GGA-PBEsol predicts that PbCd₄Te₄Se [#44] has a volume per atom of 35.1 Å³ per atom. PET-OMAD-S (machine-learned potential) predicts that ScInSe3 [P21/m] has a volume per atom of 26.7 Å³ per atom. r²SCAN predicts that CdIn2GeSbAs3 [Cm] (-1.5% uniaxial strain along [010]) has a volume per atom of 28.2 Å³ per atom. DFT-LDA gives Zr₂SnS₂Se₄ [#156] (uniaxial strain ε = +1.2% along [112̄0]) a volume per atom of 23.2 Å³ per atom. rigid-ion Morse (force field) predicts that CaMgSn2O6 [Imm2] has a volume per atom of 12.0 Å³ per atom. HSE gives WAlS₄ [#14] a volume per atom of 18.3 Å³ per atom. PET-MAD-S 1.6+D3(BJ) (machine-learned potential) gives RbAuS₂ [#127] a volume per atom of 26.0 Å³ per atom. r2SCAN+rVV10 predicts that Hf3BN2 [Immm] has a volume per atom of 12.2 Å³ per atom. r2SCAN+SOC predicts that Ga2AlSbTe3 [Cm] has a volume per atom of 31.5 Å³ per atom. rVV10 predicts that tetragonal CHN (at 4.5 GPa) has a volume per atom of 9.8 Å³ per atom. PET-MAD-S 1.6 (machine-learned potential) gives Ta₂NbAu [#123] a volume per atom of 17.7 Å³ per atom. PET-OMat-S (machine-learned potential) gives NbMo₄Si [#38] a volume per atom of 15.6 Å³ per atom. GGA-PBEsol gives CaPdF₅ [#15] a volume per atom of 15.2 Å³ per atom. HSE gives NiSnF₆ [#148] (uniaxial strain ε = -2% along [0001]) a volume per atom of 14.0 Å³ per atom. When unstrained NiSnF6 (R-3) is measured, the volume is 13.18 Å³/atom (diffraction). DFT-LDA gives kotulskite (PdTe) [P63/mmc] (+1.2% biaxial strain in the (10-10) plane) a volume per atom of 20.8 Å³ per atom. In the lab, unstrained PdTe (P63/mmc) shows a volume of 21.17 Å³/atom (diffraction). r²SCAN predicts that Pb₂SeTe [#129] (ε_biax = +2.4% in the (001) plane) has a volume per atom of 33.7 Å³ per atom. MACE-MPA-0 (machine-learned potential) predicts that Sn₂Pb₃Se₂Te₃ [#160] has a volume per atom of 32.3 Å³ per atom. GGA-PBEsol gives Al₃B₄N₇ [#160] (at 10 GPa) a volume per atom of 7.6 Å³ per atom. GGA-PBEsol gives Ti2CrN [P-3m1] a volume per atom of 12.0 Å³ per atom. DFT-LDA predicts that Zr2TiSe3Te3 [P3m1] has a volume per atom of 25.0 Å³ per atom. r²SCAN predicts that MgYAgAu [#139] has a volume per atom of 20.6 Å³ per atom. HSE predicts that Cu3Au-type Ni₃Mn has a volume per atom of 11.6 Å³ per atom. Experiment gives it a volume of 11.60 Å³/atom (diffraction). PET-OMAD-S (machine-learned potential) gives HfGeO₄ [#47] a volume per atom of 11.0 Å³ per atom. Measurements on HfGeO4 (I41/a) find a volume of 10.34 Å³/atom (diffraction). DFT-LDA predicts that AlSe [R-3m] has a volume per atom of 23.9 Å³ per atom.